{"formula": "RbNa2MnCl6 (rubidium sodium manganese chloride)", "sg": "#1", "xc": "r2SCAN+U+rVV10", "electron DOS effective mass [mₑ]": 5.8, "conduction-band effective DOS at 300 K [per cm³]": 3.5e+20, "energy difference from the first conduction band to the next with the same spin [eV]": 4.76, "exchange splitting between the conduction band minima of the two spin channels [eV]": 2.74, "effective mass (holes) [mₑ]": 11, "valence-band density-of-states effective mass [mₑ]": 5.4}
{"formula": "Pd8As2Se", "sg": "C2/m", "xc": "r2SCAN meta-GGA", "intraband plasma frequency [eV]": 3.69, "r.m.s. Fermi speed [×10⁵ m/s]": 3.88, "interconnect figure of merit ρλ [×10⁻¹⁶ Ω m²]": 15.7, "ωp,min [eV]": 3.01, "largest principal value of ωp [eV]": 4.19, "best-axis ρλ [×10⁻¹⁶ Ω m²]": 12.2}
{"formula": "intermetallic Y8RuCu2", "sg": "#12", "xc": "r2SCAN meta-GGA", "C46 [GPa]": 7.5}
{"formula": "B2O3-II", "xc": "r2SCAN meta-GGA", "electron mass parallel to the c-axis [mₑ]": 0.49, "electron effective mass along the b axis [mₑ]": 0.60, "electron effective mass along [100] [mₑ]": 0.92}
{"formula": "As3SbSi2Zn2", "sg": "#5", "xc": "r2SCAN meta-GGA", "K0 [GPa]": 71}
{"formula": "Ca2CePuN4 (calcium cerium plutonium nitride)", "sg": "#10", "xc": "r2SCAN meta-GGA", "mean atomic volume [A^3/atom]": 15.4}
{"formula": "NdTe3 (neodymium telluride)", "sg": "#63", "xc": "r2SCAN+rVV10", "hyperbolic spectral bandwidth Δ(ħω) [eV]": 1.89, "average interband ε₂ between 800 and 2500 nm": 16}
{"formula": "La8Co3Pt", "sg": "P1", "xc": "r2SCAN meta-GGA", "number of 5d electrons per platinum atom in filled states": 8.8, "EF-referenced center of mass of the occupied Pt 5d partial DOS [eV]": -3.75}
{"formula": "Cu3Ga3Se2Te4", "sg": "#9", "xc": "r2SCAN+SOC", "energy separation of the spin-split valence bands [meV]": 5, "valence-band linear Rashba/Dresselhaus spin-splitting coefficient [eV Å]": 0.46, "conduction band spin-splitting energy [meV]": 0.00, "conduction-band spin-splitting coefficient α [eV Å]": 0.25}
{"formula": "CrF5", "sg": "Pnma", "xc": "r2SCAN+U+rVV10", "mh* along a [mₑ]": 4.4}
{"formula": "CaNi5Sb3 (calcium nickel antimonide)", "sg": "#63", "xc": "r2SCAN meta-GGA", "mean atomic volume [A^3/atom]": 17.3}
{"formula": "C8H7KO2S", "sg": "#14", "xc": "HSE06 hybrid DFT", "computed smallest direct gap [eV]": 4.31, "computed E_gap with SO coupling [eV]": 4.31}
{"formula": "CaPd9Sn2", "sg": "P4/mmm", "xc": "r2SCAN meta-GGA", "K0 [GPa]": 141}
{"formula": "BaMnF5 (barium manganese fluoride)", "sg": "#19", "xc": "r2SCAN+U", "number of 5p electrons per barium atom in filled states": 6.0, "occupied Ba 5p band center relative to the valence band maximum [eV]": -10.67, "number of 3d electrons per manganese atom in filled states": 4.8, "occupied Mn 3d band center relative to the valence band maximum [eV]": -3.82, "number of 2p electrons per fluorine atom in filled states": 5.7, "occupied F 2p band center relative to the valence band maximum [eV]": -3.78}
{"formula": "InTe (indium telluride)", "sg": "#12", "xc": "HSE06 hybrid DFT", "computed band gap [eV]": 1.38, "lab value": "InTe (I4/mcm): band gap = 0.22 eV (polycrystal, optical absorption)"}
{"formula": "intermetallic HfCrMn", "sg": "#6", "xc": "r2SCAN meta-GGA", "average Hf Bader charge [e]": 1.15, "average Cr Bader charge [e]": -0.46, "average Mn Bader charge [e]": -0.70}
{"formula": "C14H24Cu2O18", "sg": "#2", "xc": "r2SCAN+rVV10", "me* (2° from [100]) [mₑ]": 6.6}
{"formula": "CuAl", "sg": "Cm", "xc": "r2SCAN meta-GGA", "imaginary part of the interband dielectric function at 3 eV": 14, "imaginary part of the interband dielectric function at 5 eV": 6.6}
{"formula": "CmBrCl2", "sg": "#6", "xc": "r2SCAN+rVV10", "hole effective mass along b [mₑ]": 3.0, "hole mass 9° off the ab-plane normal [mₑ]": 5.1, "hole effective mass at 9° from the a axis [mₑ]": 7.7}
{"formula": "intermetallic TaCoRhGa", "sg": "#216", "xc": "r2SCAN meta-GGA", "number of 5d electrons per tantalum atom in filled states": 3.9, "EF-referenced center of mass of the occupied Ta 5d partial DOS [eV]": -3.38, "number of 3d electrons per cobalt atom in filled states": 7.8, "EF-referenced center of mass of the occupied Co 3d partial DOS [eV]": -2.67, "number of 4d electrons per rhodium atom in filled states": 8.2, "EF-referenced center of mass of the occupied Rh 4d partial DOS [eV]": -3.74}
{"formula": "LiZnCl3 (lithium zinc chloride)", "sg": "#36", "xc": "r2SCAN+rVV10", "me* [mₑ]": 0.49}
{"formula": "KLuS4Si", "sg": "#4", "xc": "r2SCAN shifted to the HSE06 gap", "direct-transition absorption onset at α = 1 × 10⁴ cm⁻¹ [eV]": 4.26, "computed absorption onset relative to the band gap [eV]": 0.26, "direct-transition absorption onset at α = 10 × 10⁴ cm⁻¹ [eV]": 4.74, "direct absorption coefficient at 589 nm [per μm]": 0.00, "theoretical maximum power conversion efficiency of a 0.5 μm thick solar cell from direct absorption [%]": 0.0}
{"formula": "intermetallic Co2In2Ga", "sg": "#71", "xc": "r2SCAN meta-GGA", "imaginary part of the interband dielectric function at 0.5 eV": 15, "imaginary part of the interband dielectric function at 0.75 eV": 17, "imaginary part of the interband dielectric function at 1 eV": 20, "imaginary part of the interband dielectric function at 1.25 eV": 21, "imaginary part of the interband dielectric function at 1.5 eV": 18, "imaginary part of the interband dielectric function at 2 eV": 19}
{"formula": "Cl3FMgTl2", "sg": "#71", "xc": "HSE06 hybrid DFT", "computed band gap [eV]": 3.16}